Simulation summary

compound; symmetry; functional; ΔHf [eV per atom]; measured
ZnInGaO4; Imma; HSE06; -1.70; -
rhombohedral ordered Mg₀.₆₂₅Hg₀.₃₇₅Se₂; #148; r2SCAN+rVV10; -0.65; -
monoclinic Ag₄HgP₁₂ (silver mercury phosphide); #14; r2SCAN; -0.02; -
ZnGa4As4S; R3m; r2SCAN; -0.54; -
tetragonal GeSe₂; #142; HSE06+D3; -0.29; GeSe2 (P21/c): formation enthalpy = -102 kJ/mol (by combustion calorimetry in fluorine)
tetragonal Ba₂MoO₅ (barium molybdenum oxide); #108; r2SCAN; -2.73; -
tetragonal Fe₂BiO (iron bismuth oxide); #141; r2SCAN; -0.31; -
FeO; Ama2; r2SCAN+U; -1.28; FeO (Fm-3m): formation enthalpy = -272 kJ/mol